{"formula": "Sc3As2", "sg": "Pnma", "xc": "r²SCAN", "atomic volume [Å^3/atom]": 20.6, "measured": "volume = 20.49 Å³/atom (diffraction)"}
{"formula": "TlBSe3", "sg": "Cc", "xc": "r2SCAN+rVV10", "atomic volume [Å^3/atom]": 24.0, "measured": "volume = 24.00 Å³/atom (diffraction)"}
{"formula": "Ba6Mo3SeO18", "sg": "R3", "xc": "HSE06", "atomic volume [Å^3/atom]": 14.8}
{"formula": "ordered ScSe0.75S0.25", "sg": "Cmmm", "xc": "r²SCAN", "atomic volume [Å^3/atom]": 19.7}
{"formula": "Ni2CrS4", "sg": "Imma", "xc": "r²SCAN", "atomic volume [Å^3/atom]": 16.0}
{"formula": "YHfSn", "sg": "I4/mmm", "xc": "r²SCAN", "atomic volume [Å^3/atom]": 25.9}
{"formula": "CaAgP", "sg": "P-62m", "xc": "r²SCAN", "atomic volume [Å^3/atom]": 19.9, "measured": "volume = 19.93 Å³/atom (diffraction)"}
{"formula": "BiSbTeSe2", "sg": "R3m", "xc": "HSE06+D3", "atomic volume [Å^3/atom]": 27.8}
{"formula": "Sc3Hf2Si4", "sg": "Pnma", "xc": "r²SCAN", "atomic volume [Å^3/atom]": 18.5}
{"formula": "VS4I", "sg": "P-1", "xc": "r²SCAN", "atomic volume [Å^3/atom]": 27.6}
{"formula": "Bi6O8S", "sg": "C2/m", "xc": "r²SCAN", "atomic volume [Å^3/atom]": 18.9}
{"formula": "Eu2CoAl4Si2", "sg": "I4/mmm", "xc": "r²SCAN", "atomic volume [Å^3/atom]": 19.0}
{"formula": "Sc4Ag3In", "sg": "R-3m", "xc": "r²SCAN", "atomic volume [Å^3/atom]": 20.6}
{"formula": "Sc8ZrN6", "sg": "R-3", "xc": "r²SCAN", "atomic volume [Å^3/atom]": 14.2}
{"formula": "Bi11NiF36", "sg": "C2", "xc": "PBEsol", "atomic volume [Å^3/atom]": 12.9}
{"formula": "Ta4Ni3", "sg": "P6/mmm", "xc": "r2SCAN+rVV10", "atomic volume [Å^3/atom]": 14.4}
{"formula": "Bi7ScGe8Te20", "sg": "P3m1", "xc": "r2SCAN+D4", "atomic volume [Å^3/atom]": 31.3}
{"formula": "Ba3ZnON2", "sg": "P4/mmm", "xc": "r2SCAN+rVV10", "atomic volume [Å^3/atom]": 21.8}
{"formula": "ZrTa2C2", "sg": "R-3m", "xc": "r²SCAN", "atomic volume [Å^3/atom]": 13.5}
{"formula": "ErAgPb", "sg": "F-43m", "xc": "r²SCAN", "atomic volume [Å^3/atom]": 25.5}
{"formula": "RuGa31Sb24As8", "sg": "Cm", "xc": "r2SCAN+rVV10", "atomic volume [Å^3/atom]": 26.8}
{"formula": "Cu3Ga", "sg": "P6_3/mmc", "xc": "r²SCAN", "atomic volume [Å^3/atom]": 12.1}
{"formula": "Cu2MgSiS4", "sg": "I-42m", "xc": "r2SCAN+rVV10", "atomic volume [Å^3/atom]": 18.4, "measured": "Cu2MgSiS4 (Pmn21): volume = 18.83 Å³/atom (293 K, diffraction)"}
{"formula": "PrAgSb2", "sg": "P4/nmm", "xc": "r2SCAN+rVV10", "atomic volume [Å^3/atom]": 25.8}
{"formula": "Cu8Ti15TaO40", "sg": "P1", "xc": "HSE06", "atomic volume [Å^3/atom]": 10.7}
{"formula": "pyr-iron(III) fluoride", "xc": "r2SCAN+U", "atomic volume [Å^3/atom]": 17.4, "measured": "volume = 17.20 Å³/atom (diffraction)"}
{"formula": "BaZn2O3", "sg": "I4/mmm", "xc": "r2SCAN+rVV10", "atomic volume [Å^3/atom]": 13.3}
{"formula": "Cs24Pr7CrO24", "sg": "Cm", "xc": "PBEsol", "atomic volume [Å^3/atom]": 27.1}
{"formula": "ZnAlAsS", "sg": "R3m", "xc": "HSE06", "atomic volume [Å^3/atom]": 21.5}
{"formula": "Zn4Cr3W(P2O7)4", "sg": "P1", "xc": "r2SCAN+U", "atomic volume [Å^3/atom]": 11.3}
{"formula": "Y4AgS2", "sg": "R-3m", "xc": "r²SCAN", "atomic volume [Å^3/atom]": 24.8}
{"formula": "Mo2Ge2C", "sg": "P6_3/mmc", "xc": "r²SCAN", "atomic volume [Å^3/atom]": 14.7}